pyrochlore Y₂Ti₂O₇ by HSE06 => theoretical band gap Eg 4.5 eV
NH₄SF₃ [No. 1] by r2SCAN+rVV10 => theoretical band gap Eg 2.9 eV
Be₂GaPTe₂ [No. 186] by HSE06 => theoretical band gap Eg 1.9 eV
SrHfO3 [Pnma] by r2SCAN+rVV10 => formation energy -3.7 eV/atom; vs lab value: formation enthalpy -1784 kJ/mol (298 K, Kubaschewski's thermochemical tables)
KCd₄As₃ [No. 166] by r2SCAN+rVV10 => formation energy -0.3 eV/atom
CuZnSiB₃S₈ [No. 81] by r²SCAN => mass density 3.21 g/cm³, formation energy with respect to competing phases 35 meV atom⁻¹, crystal binding energy relative to isolated atoms 4.31 eV/atom
RbEuCl₃ [No. 62] by HSE06 => theoretical direct gap Eg^dir 3.28 eV
ZrSi2S6 [C222] by optB86b-vdW => magnetization M 0.0 Bohr magnetons per atom
LiBeN [No. 198] by PBE => magnetization M 0.0 Bohr magnetons per atom
SrAgSb [No. 194], treated as non-magnetic by r²SCAN => theoretical band gap Eg 0.2 eV
Ta2CN [R3m] by r²SCAN => magnetization M 0.0 Bohr magnetons per atom
SrOs₂O₆ [No. 155] by r2SCAN linear response, Monte Carlo => T_N (linear response) 822 K
Yb₃Ga₄Al₅ [No. 123], compare: mixture by PBEsol => PBEsol equilibrium volume 18.03 Å³ per atom, energy of formation ΔEf (GGA-PBEsol) -0.435 eV/atom
CrBr₂ [No. 12] by r²SCAN => maximum on-site magnetic moment 3.54 Bohr magnetons, saturation magnetic polarisation Js 0.00 T, energetic preference for ferromagnetism over the lowest-lying alternative ordering -14 meV per magnetic atom
CaBi2HgO4 [P4/mmm] by r2SCAN+rVV10 => theoretical band gap Eg 1.3 eV
Ca₂AgBiS₄ [No. 65] by r²SCAN => mass density 4.78 g/cm³, formation energy with respect to competing phases 3 meV atom⁻¹, crystal binding energy relative to isolated atoms 4.03 eV/atom
NpSi₂ [No. 141], treated as non-magnetic by r²SCAN => mass density 9.37 g/cm³, crystal binding energy relative to isolated atoms 4.54 eV/atom, density of states at the Fermi level 2.642 per eV per atom; vs lab value: NpSi2 (tetragonal, C_c (ThSi2 type), I41/amd): density 9.03 g/cm³ (calculated from lattice constants, X-ray)
Cu₂GeS₃ [No. 36] by HSE06 => theoretical direct gap Eg^dir 1.50 eV; vs lab value: Cu2GeS3 (Cc): band gap 1.59 eV (exciton photoluminescence)
RbAgTe₂ [No. 139] by r2SCAN+rVV10 => formation energy -0.6 eV/atom
Ho₅In₃ [No. 97] by r²SCAN (remark: 4f moments left out) => magnetization M 0.1 Bohr magnetons per atom
SrTiSi2O7 [Cmcm] by r²SCAN => mass density 3.68 g/cm³, formation energy with respect to competing phases 13 meV atom⁻¹, crystal binding energy relative to isolated atoms 6.46 eV/atom
BaLaCoPtO6 [R-3] by r2SCAN+U => maximum on-site magnetic moment 2.43 Bohr magnetons, saturation magnetic polarisation Js 0.09 T, Fermi-level spin polarization magnitude 98 %, energetic preference for ferromagnetism over the lowest-lying alternative ordering 8 meV per magnetic atom
Pa₃ZrS₄ [No. 221] by r²SCAN => incompressibility 144 GPa
K₂RhS₂ [No. 71] by HSE06 => volume per atom 24 Å³ per atom